CrNa2ScSe4 (space group P2/m, monoclinic) by HSE06 → calculated widest gap near the Fermi level 1.272 eV, calculated gap between filled and empty levels 1.272 eV, largest spin moment on one atom 3.191 μB
FeSi-type ruthenium monosilicide (space group P213, cubic) by HISS → calculated widest gap near the Fermi level 0.997 eV, calculated gap between filled and empty levels 0.997 eV [lab value: band gap 0.31 eV (activated resistivity)]
Mg2ScBiO6 (space group R3), Sn substituting for Bi, 1 in 4 by HSE06 → calculated widest gap near the Fermi level 3.028 eV, calculated gap between filled and empty levels 0.191 eV, net spin moment of the cell 1 μB, largest spin moment on one atom 0.197 μB
NaCl-type strontium oxide, Ca-for-Sr substitution, sublattice concentration 1/16 by evGW0@r2SCAN → calculated widest gap near the Fermi level 5.045 eV, calculated gap between filled and empty levels 5.045 eV [lab value: undoped SrO (Fm-3m): band gap 5.7 eV]
Mg2C3 (magnesium sesquicarbide) (space group C2/m, monoclinic), Pb-for-Mg substitution, 6.25% Pb doping by r2SCAN+rVV10+SOC → calculated widest gap near the Fermi level 1.363 eV, calculated gap between filled and empty levels 1.363 eV
Mo4S4Se3Te (space group P1, triclinic), I-for-S substitution (site 1 of 4), sublattice concentration 1/8 by LDA → calculated widest gap near the Fermi level 0.435 eV, calculated gap between filled and empty levels 0.000 eV
LiFeO3 (space group P1), neutral O vacancy (site 6 of 6), 30-atom cell by HISS (remark: not the ground state; doubtful) → calculated widest gap near the Fermi level 2.209 eV
FLiO4SiSr2 (space group P21/m, monoclinic), Na-for-Li substitution, sublattice concentration 1/4 by r2SCAN → calculated widest gap near the Fermi level 5.602 eV, calculated gap between filled and empty levels 5.602 eV
PH4Br (phosphonium bromide) (space group P4/nmm, tetragonal), neutral Br vacancy, supercell of 48 atoms by vdW-DF-cx → calculated widest gap near the Fermi level 3.067 eV, calculated gap between filled and empty levels 0.151 eV
SeO2 (selenium dioxide) (space group P212121, orthorhombic), N-for-O substitution (1-fold site), sublattice concentration 1/16 by HISS → calculated widest gap near the Fermi level 3.187 eV, calculated gap between filled and empty levels 3.187 eV, net spin moment of the cell 1 μB, largest spin moment on one atom 0.704 μB
β-NOTa, In-for-Ta substitution, sublattice concentration 1/8 by PBEsol (remark: doubtful: the moment doesn't fit the electron count, so bands are partly filled on this k-mesh) → calculated widest gap near the Fermi level 1.460 eV, calculated gap between filled and empty levels 0.000 eV [lab value: undoped NOTa (P21/c): band gap 2.29 eV]
GaBP2 (space group P-4m2), Bi substituting for P, 1 in 16 by GW (G0W0 from r2SCAN) → calculated widest gap near the Fermi level 0.922 eV, calculated gap between filled and empty levels 0.922 eV